crystal	space group	system	theory	result	observed
Al8AsN2P3Sb2	C2, monoclinic	-	GW (G0W0 from HSE06)	calculated direct gap Eg,dir 1.812 eV; median optical transition energy E_med 5.331 eV	-
S4Sm3	I-43d, cubic	lattice fixed to that of La3S4	DFT-PBEsol	mean NN distance 2.879 Å; average Sm-site bond length (8 nearest neighbors) 2.983 Å	-
O12Sc6W	R-3, rhombohedral	-	PET-OMat-S+D3(BJ) (machine-learned potential)	average volume per atom 11.5 A^3/atom	volume 11.64 Å³/atom (diffraction)
MoS8Sn2Zr	C2/m, monoclinic	[100] axis strained uniaxially by +1.2%	GAM	calculated band gap 0.00 eV	-
CuGe2SrZn	I-4m2, tetragonal	-	optB88-vdW	E_f -0.42 eV atom⁻¹	-
Cd2SiGeP3Sb	P1	-	SCAN	calculated band gap 0.94 eV	-
FeO4P	C2, monoclinic	-	PBEsol+SOC	maximum local spin moment 3.922 Bohr magnetons; maximum absolute site-resolved orbital moment m_orb 0.016 Bohr magnetons	FeO4P (Pnma): ordered moment 4.15 μB (for Fe, at 2 K, by neutron diffraction, on a powder)
HgMn3S2Te2	R3m, rhombohedral	-	DFT (r2SCAN)	density of electronic states g(E) within roughly 0.2 eV on either side of the Fermi level 0.214 states/eV per atom; spin polarization around the Fermi energy -74.79 %; maximum local spin moment 4.464 Bohr magnetons	-